Simulation summary

rock-salt BaS [Fm-3m] / SevenNet-l3i5 (machine-learned potential) / atomic volume 33.7 Å3/atom; vs experiment: volume 32.58 Å³/atom (diffraction)
MgV2O6 (magnesium metavanadate) [C2/m] / SevenNet-0 (machine-learned potential) / atomic volume 14.0 Å3/atom; vs experiment: volume 11.28 Å³/atom (diffraction)